Computed values

crystal, space group, case, theory, result, measured
orthorhombic CaAlO(BO3), "Ccc2, orthorhombic", -, Boltzmann equation in the hybrid HSE06, "coherence fraction κC/κL at 300 K (HSE06, BTE) 12.77 %; HSE06 Boltzmann-transport lattice thermal conductivity anisotropy (highest/lowest direction) at 300 K 1.54; lattice thermal conductivity along the least conductive direction at 300 K (BTE, HSE06) 2.97 W/m·K; HSE06 average phonon linewidth-to-frequency ratio at 300 K 2.1 %; average lattice thermal conductivity at 300 K (HSE06) 3.75 W/m·K", -
tetragonal RbNaO, "P4/nmm, tetragonal", -, r²SCAN+rVV10, bulk modulus B 43 GPa, -
tetragonal Nd2NiAl4Ge2, "I4/mmm, tetragonal", -, DFT (r2SCAN), "unscreened plasma frequency ωp from the r²SCAN functional 3.77 eV; ρ(300 K) for 8 nm × 8 nm wire from r2SCAN 33.4 μΩ-cm; phonon-limited resistivity at 77 K from the Ziman formula (r2SCAN) 3.92 μΩ-cm; Drude momentum relaxation time at T = 300 K calculated with r²SCAN 12.9 fs; relative temperature coefficient of the electron-phonon resistivity, d(ln ρ)/dT, at 300 K 0.368 % per K; r2SCAN electrical resistivity anisotropy ratio (max/min) 4.42", -
monoclinic Y3Te2S2, "C2/m, monoclinic", -, DFT (r2SCAN), vF (rms) 5.97 10⁵ m/s; plasma frequency along the a axis 2.19 eV; unscreened plasma frequency along b 3.69 eV; plasma frequency for light polarized along c 2.47 eV, -
trigonal RbK2TbV2O8 (01-12) surface, "P-3m1, trigonal", -, DFT (r2SCAN), surface energy per unit area 0.54 J/m2, -
double perovskite Ca2ScTaO6, -, -, r²SCANh, net magnetic moment μ 0.00 μ_B/atom, -
Hf3TaAl2C2, P3m1, (01-11) surface, DFT (r2SCAN), surface energy per unit area 2.23 J/m2, -
orthorhombic Hf2ZrN4, "Cmcm, orthorhombic", -, r²SCAN+rVV10, calculated minimum vertical gap between the valence and conduction bands 0.45 eV, -
Ba2VN3, Cmce, -, r²SCAN+rVV10, heat of formation -1.36 eV per atom, -
cubic V4W3Al, "Im-3m, cubic", -, DFT (r2SCAN), shear modulus μ 110 GPa; Young's modulus of elasticity 287 GPa, -
YRhGe2, Immm, -, DFT (r2SCAN), width of the spectral range with hyperbolic behavior 0.00 eV; C* (CIE L*C*h) 1; L* 74; CIELAB a* -1; b* 0.0; lowest principal plasma energy 1.93 eV, -
monoclinic La2Co2Ge2N, "C2/m, monoclinic", "double counting: fixed, bands: r2scan, kelvin: 600, wavelength: 5000", r²SCAN+DMFT at 600 K with no U on the anions and a fixed double counting, "paramagnetic gap from the DMFT optics calculation 0.0 eV; DMFT reflectance at 5000 nm 86 %; DMFT-calculated linear absorption coefficient for 5000 nm light 27.4 per μm; DMFT optical conductivity integrated up to 0.5 eV, normalized to the band-structure value 93 %; share of incident solar energy absorbed by a flat surface in DMFT 48.9 %; DMFT-calculated visible light transmission (VLT) through a 10 nm metal layer 31 %", -
orthorhombic BaNb2O6, "C222_1, orthorhombic", -, hybrid DFT (HSE06), volume per atom 13.8 Å3/atom, volume 13.76 Å³/atom (diffraction)
orthorhombic BaYCuS3 (011) surface, "Cmcm, orthorhombic", -, DFT (r2SCAN), surface energy per unit area 0.58 J/m2, -
orthorhombic BaZn2O3, "Immm, orthorhombic", -, hybrid DFT (HSE06), calculated band gap Eg 3.20 eV, -
trigonal SnB2O3F2, "P31m, trigonal", -, BSE on r²SCAN, fluorine K-edge XANES linear dichroic signal 3.38 Mb; energy of the first F K-edge peak below the conduction band minimum (BSE) 1.0 eV, -
tetragonal Cu2MgGeTe4, "I-42m, tetragonal", -, strained cells' stresses (r²SCAN), longitudinal elastic modulus (AMSET input) 79 GPa, -
orthorhombic POBr3, "Pnma, orthorhombic", -, HSE06+D3, net magnetic moment μ 0.00 μ_B/atom, -
AuInO2, P63/mmc, -, DFT (r2SCAN), calculated minimum vertical gap between the valence and conduction bands 1.39 eV, -
cubic Nb3Al2C (111) surface, "P4_132, cubic", -, DFT (r2SCAN), surface energy per unit area 2.49 J/m2, -
tetragonal LaScCd, "P4/nmm, tetragonal", -, "Meep, on r²SCAN", contrast for dense lines and spaces on the mask 94.3 %; mask-induced best-focus difference between two pitches 9.3 nm, -
boron subarsenide (B6As), -, -, "HSE06, with r²SCAN's spin-orbit correction", calculated band gap energy Eg of the photodiode material 3.40 eV, -
rhombohedral CdAlSbTe (11-20) surface, "R3m, rhombohedral", -, DFT (r2SCAN), ionisation energy 5.29 eV, -
Fe2CoAl, P4/nmm, -, "r²SCAN, with independent particles", film extinction coefficient at 193 nm 1.60; n_film(193 nm) 1.69, -